Simulation summary

Calculations on sodium cadmium fluoride (NaCdF$_{3}$) (Pna2$_{1}$) with r²SCAN yield a density of 4.67 g/cm³, an energy above competing phases of 18 meV/atom and a cohesive energy of 3.62 eV/atom. With r²SCAN, we obtain for iron aluminum oxide (Fe$_{11}$Al$_{5}$O$_{24}$) (P1) a density of 4.63 g/cm³, an energy above competing phases of 52 meV/atom and a cohesive energy of 5.58 eV/atom. Calculations on the Co-Ni compound Co$_{7}$Ni (P4/nmm) with r²SCAN yield a net moment of 1.70 μB/atom. Calculations on calcium iridium silicide (CaIr$_{3}$Si$_{2}$) (Imma) with r²SCAN yield an energy of formation of -0.88 eV/atom. Calculations on Cd3FeSe4 (P-4m2) with r²SCAN yield a volume of 27.3 Å³/atom. Calculations on strontium ytterbium hafnium oxide (SrYbHf$_{2}$O$_{6}$) (Pmc2$_{1}$) with HSE06 yield a calculated band gap of 2.22 eV. With r²SCAN, we obtain for SrCaSiO$_{4}$ (calcium strontium orthosilicate) (Pnma) a volume of 13.0 Å³/atom. As measured, SrCaSiO4 (Pna21) has a volume of 13.21 Å³/atom (diffraction). Calculations on TmBi$_{2}$O$_{4}$I (P4/mmm) with r²SCAN+rVV10 yield a density of 9.01 g/cm³ and an energy above competing phases of -48 meV/atom.